{"formula": "CoPt (001)/SnSe (010) (Cmcm) interface", "xc": "r2SCAN+rVV10", "remark": "this method failed a lab check: work of separation", "work of separation [J/m²]": 1.71}
{"formula": "Al3Sc(111) on ZrC(001) (rock salt structure)", "xc": "r2SCAN+rVV10", "work of separation [J/m²]": 2.09, "work of adhesion (at most twice the metal's surface energy) [J/m²]": 2.09, "contact angle [degrees]": 67.0, "spacing [Å]": 2.44}
{"formula": "Sr2NBr (10-14)/WSe2 (0001) interface, coincidence cell 2", "xc": "r2SCAN+rVV10", "work of separation [J/m²]": 0.419, "shortest distance across [Å]": 3.29, "interface dipole [eV]": -0.815}
{"formula": "Ti2NbB4", "sg": "Immm, No. 71", "xc": "r²SCAN", "shear modulus [GPa]": 225, "Young's modulus [GPa]": 519}
{"formula": "LiZnP (110)/c-BN (110) interface", "xc": "r2SCAN+rVV10", "work of separation [J/m²]": 0.128, "shortest distance across [Å]": 1.93, "interface dipole [eV]": -1.10}
{"formula": "KNdTe2 (0001)/Pb2OClF (111) interface", "xc": "r2SCAN+rVV10", "work of separation [J/m²]": 0.716, "shortest distance across [Å]": 2.45, "interface dipole [eV]": -2.02}
{"formula": "Fe3O4 (100)/ThOS (001) interface", "xc": "r2SCAN+rVV10", "remark": "this method failed a lab check: work of separation", "work of separation [J/m²]": 0.986}
{"formula": "Fm-3m Ar(100) on Fd-3m ZnGa2O4(100)", "xc": "r2SCAN+rVV10", "interface dipole [eV]": -0.314}
{"formula": "Cu (111)/Cu2GeSe3 (010) interface", "xc": "r2SCAN+rVV10", "remark": "this method failed a lab check: work of separation", "work of separation [J/m²]": 1.69}
{"formula": "I4/mmm Mn2Au(001) on Fm-3m TiN(100)", "xc": "r2SCAN+rVV10", "work of separation [J/m²]": 1.91, "shortest distance across [Å]": 1.94, "contact potential [eV]": 1.11}
{"formula": "Mn4Al11", "sg": "P-1, No. 2", "xc": "r²SCAN", "volume [Å³/atom]": 14.2, "experiment": "volume 14.45 Å³/atom (diffraction)"}
{"formula": "TbHg (100)/Mo3Si (100) interface", "xc": "r2SCAN+rVV10", "work of separation [J/m²]": 3.30, "shortest distance across [Å]": 2.77, "contact potential [eV]": -0.756}
{"formula": "Si/Ge0.21875Si0.78125 heterostructure on a (001) Si0.6875Ge0.3125 substrate", "xc": "HSE06 with spin–orbit coupling", "electron barrier from the first layer into the second [eV]": 0.180, "hole barrier from the first layer into the second [eV]": -0.111, "computed first layer's gap [eV]": 0.918, "computed second layer's gap [eV]": 0.987}
{"formula": "Cu (111)/LiYF4 (101) stack", "xc": "r2SCAN+rVV10 with HSE06 band edges", "electron barrier [eV]": 4.34}
{"formula": "monolayer InOBr stacked on monolayer PtTeSe", "xc": "r2SCAN+rVV10", "binding energy [meV/Å²]": 11.5, "spacing [Å]": 3.41, "interface dipole [eV]": -0.0444}
{"formula": "Ag (111)/Ba2HfS4 (001) interface", "xc": "r2SCAN+rVV10", "remark": "this method failed a lab check: work of separation", "work of separation [J/m²]": 0.781}